First-principles data

compound  symmetry  case  theory  remark  result  observed
InGa4P2Bi3  R3m  -  PET-MAD-S 1.6 (machine-learned potential)  without LO-TO splitting  highest-frequency Γ mode without LO–TO splitting 340 cm^-1  -
Pb₂SnSr  P4/mmm  at a pressure of 0.5 GPa  PBE  -  cell volume per atom 31 Å^3/atom  -
orthorhombic platinum silicide  Pnma  biaxially strained by +1.2% in the (001) plane  PBE  -  d_max from Si to its first coordination shell 2.929 angstrom; strain component in the direction normal to (001) -1.090 %  -
NiAs-type molybdenum mononitride  P6₃/mmc  -  LDA  -  DOS within ~0.2 eV of EF 0.469 states/eV per atom; Fermi velocity averaged over the Fermi surface 6.914 10⁵ m/s  -
W2Rh3Co3  Amm2  +3% uniaxial strain along [001]  SevenNet-l3i5 (machine-learned potential)  -  uniaxial tensile stress (negative in compression) 4.289 GPa  -
InGaN₂  R3̄m  (0001)-plane biaxial strain: -3.6%, cell clamped out of plane  HSE06@PBE  -  calculated direct band gap 2.193 eV  In0.5Ga0.5N (alloy, wurtzite, P63mc): band gap 1.75 eV (film, 295 K, optical absorption)
Ni₉Pt₂Mn  Cmmm  -  PBE  -  DOS within ~0.4 eV of EF 1.365 states/eV per atom; spin polarization near the Fermi level -42.00 %; highest spin moment of any atom 3.388 Bohr magnetons  -
SnMgO₂  P4mm  -  LDA  doubtful  electron effective mass 0.60 m_e  -